First-principles data

According to r²SCAN, In₃Ga₂Tl₂P₇ (R3m) (remark: without LO-TO splitting) has a top zone-centre optical mode of 365 cm-1.

According to r2SCAN0, Zn₃S₂Se (Cmc2₁) has a theoretical electronic band gap of 4.17 eV.

According to optPBE-vdW, Rb₂InLaS₄ (P2/m) has a min. optical phonon freq. at Γ (imag. as negative) of 53.84 cm-1.

At the MACE-MPA-0 (machine-learned potential) level, CsAuZnSe₂ (Cmme) shows a heat of formation of -0.76 eV atom⁻¹.

According to r²SCAN, CdMgZnSSe₂ (Cc) has a heat of formation of -1.06 eV atom⁻¹.

At the r2SCAN+SOC level, TiTe₂ (I4/mmm) shows a theoretical electronic band gap of 0.00 eV. Experiment gives TiTe2 (P-3m1) a band gap of 0 eV (metallic, no gap).

At the HSE06 level, K₂NaBr₃ (Immm) shows a mass density of 2.803 g/cm³, a mean nearest-neighbour distance of 3.153 Å, a lattice constant a of 4.522 Å, a lattice parameter b of 6.515 Å, a c-axis lattice parameter of 13.71 Å and a mean interatomic distance between bromine and its 6 nearest neighbouring atoms of 3.232 Å.

According to vdW-DF2, AuF₂ (Cmce) has a min. optical phonon freq. at Γ (imag. as negative) of 71.81 cm-1.

At the r²SCAN level, MgCd₄SSe₄ (Imm2) shows a min. optical phonon freq. at Γ (imag. as negative) of 35.82 cm-1, a ⟨ε_∞⟩ of 5.815 and an orientationally averaged refractive index in the long-wavelength limit of 2.411.

According to LDA, InAl3N4 (P3m1) has an atomic volume of 11.4 Å³ per atom.

At the PBEsol level, Li₆Br₂I₃Cl (P1) shows a polycrystalline shear wave velocity of 1.365 km s⁻¹ and a Debye temperature from elastic constants of 152.2 K.

According to r²SCAN, Si₄CGe₃ (P3m1) has an atomic volume of 18.5 Å³ per atom.